DFT results

zincblende CdS (space group #216), (110) face, 16.7 Å film by HSE06 → electron affinity 4.27 eV [experiment: CdS (P63mc): electron affinity = 4.8 eV (single crystal, photoemission)]
orthorhombic ordered Ta0.5Nb0.5N (space group #38) by SevenNet-0 (machine-learned potential) → volume 11.0 Å³ per atom
tetragonal ordered HgTe0.5Se0.5 (space group #115) by PBE → volume 33.8 Å³ per atom
orthorhombic ordered Cd0.5Hg0.5S0.5Te0.5 (space group #25), Au_Cd center, under +2% of biaxial strain in the (001) plane ({001} on the underlying tetragonal axes), 25% Au by PBE → lattice constant a 4.550 Å, lattice constant b 4.560 Å, lattice constant c 6.000 Å, mean distance from the doped site to its 4 nearest neighbours 2.640 Å, change in volume per atom -1.779 %
Heusler Ni2MnIn, (110) face, 4.3 Å film by PBE → work function 4.35 eV
tetragonal V2CoNiSi2 (space group #115) by r2SCAN → net moment 0.17 μB per atom
GaAlSb2 (space group R3m), (11-20) surface, 6.6 Å film by LDA → work function 4.93 eV
TiS3 (space group P21/m), sheet, 1 layer by LDA → theoretical band gap 0.19 eV [experiment: TiS3 (P21/m): optical gap = 1.07 eV (at an unstated temperature, from the photocurrent's spectrum, on interconnected ribbons)]